Within DFT-HSE06, dimolybdenum nitride in Pmmn, no. 59 is found to have a mean atomic volume of 11.7 A^3/atom. As measured, Mo2N (I41/amd) has a volume of 11.76 Å³/atom (diffraction).